[rVV10] SnPtS2Te2 (space group No. 6): mean density of states in a window of roughly ±0.4 eV centred on E_F = 0.285 states/eV per atom
[PET-OMat-S (machine-learned potential)] Zr3Ga7 (space group No. 12): V/N = 17.9 Å3/atom
[SevenNet-0 (machine-learned potential)] La2SbSe (space group No. 166): bulk modulus B = 59 GPa
[HISS] Ta5Nb2Ni6, (10-11) surface slab, slab thickness of about 8 Å, indexed in the ordered cell, Nb atoms nearest the surface replaced with V: work function = 4.51 eV
[HSE06] α-Zn3P2, vanadium-for-Zn substitution (site 3 of 3), 1 out of 24 (remark: doubtful: it includes the strain energy of another functional's geometry): substitution energy E_sub = -0.21 eV
[HISS+SOC] La2Ni3Si2 (space group C2/m), (001) surface, 11.9 Å film: mean density of states in a window of roughly ±0.2 eV centred on E_F = 0.461 states/eV per atom
[PET-OMAD-S (machine-learned potential)] LiBaSr3B3N6 (space group No. 166): ΔH_f = -1.15 eV per atom
[r2SCAN+SOC] CaRh2Si2 (space group No. 139), Ge-for-Si substitution (Ge_Si), 1 out of 10: substitution energy E_sub = 0.43 eV
[vdW-DF-C09] ordered In0.2Al0.8Sb (space group No. 119), neutral Sb vacancy (V_Sb) (site 3 of 3), 30 atoms per supercell (remark: doubtful): cell spin magnetic moment = 0.498 μ_B, largest on-site spin moment = 0.099 μ_B
[PBEsol] SrMgZn, (001) film, about 8 Å thick (on the ordered crystal's own axes), with Ca for the outermost Sr: mean distance to the closest neighbouring atom = 2.997 angstrom, height difference Δz between the highest and lowest atoms = 5.007 angstrom, nearest-neighbour separation between a substitutional atom and the host film = 3.292 angstrom
[optB88-vdW] LaPt3Al2 (space group No. 63), neutral interstitial La (La_i), 24 atoms per supercell: mean density of states in a window of roughly ±0.4 eV centred on E_F = 0.442 states/eV per atom
[optB88-vdW] Mg8Au3Sn2(0 1 0) surface (space group No. 65), d_slab = 13.7 Å (remark: doubtful: it includes the strain energy of another functional's geometry): specific surface energy = 0.75 J/m2
[LDA] Ca2ZnN2 (space group I4/mmm), (100) surface, 3.6 Å film: electron affinity χ = 1.39 eV
[r2SCAN] Rb2NaRhBr6(11-20) surface (space group No. 164), d_slab = 11.0 Å: ionization potential (IP) = 6.04 eV
[HSE06] 4H-ZnS (space group P63mc), Sc substituting for Zn (site 2 of 2), 1 in 16: computed largest energy gap near the Fermi level = 3.261 eV, computed highest occupied to lowest unoccupied eigenvalue gap = 0.000 eV [expt.: undoped ZnS (4H, P63mc): band gap 3.85 eV]
[MVS] TiHg (space group No. 123): computed electronic band gap = 0.00 eV
[LDA] YAu4Zn3 (space group R-3m), (10-10) surface, 3.8 Å film: work function = 4.56 eV
[MACE-MPA-0 (machine-learned potential)] NbPd14Al (space group No. 123), neutral O interstitial (O_i), 32-atom cell, chemical potentials of the pure elements: E_form = 0.14 eV
[PBEsol] Al2V2O7 (space group C2/c), (001) surface, 4.8 Å film: largest on-site spin moment = 0.771 μ_B
[r2SCAN] CdCl2, neutral Cl vacancy (V_Cl) in a sheet, 36 atoms per supercell: height difference Δz between the highest and lowest atoms = 3.036 angstrom, mean radial shift ⟨Δr⟩ of the defect's first neighbours (negative if inward) = -0.096 angstrom, maximum host-atom displacement Δr_max = 0.173 angstrom
[DD-RSH-CAM] Cs2PtCl4 (space group No. 123): computed largest energy gap near the Fermi level = 6.469 eV, computed highest occupied to lowest unoccupied eigenvalue gap = 6.469 eV
[PBEsol] scheelite-type LuVO4, Pb-for-vanadium substitution (Pb_V), 1 out of 4: computed largest energy gap near the Fermi level = 2.408 eV, computed highest occupied to lowest unoccupied eigenvalue gap = 0.000 eV [expt.: undoped LuVO4 (I41/amd): band gap 3.87 eV (luminescence excitation spectra)]
[EAM (force field)] alpha2-Ti3Al: V/N = 17.2 Å3/atom [expt.: volume 16.72 Å³/atom (300 K, diffraction)]
[WC] SrFe2PAs (space group No. 107), Sn-for-As substitution (Sn_As), 1 out of 5 (remark: doubtful: it includes the strain energy of another functional's geometry): substitution energy E_sub = 1.66 eV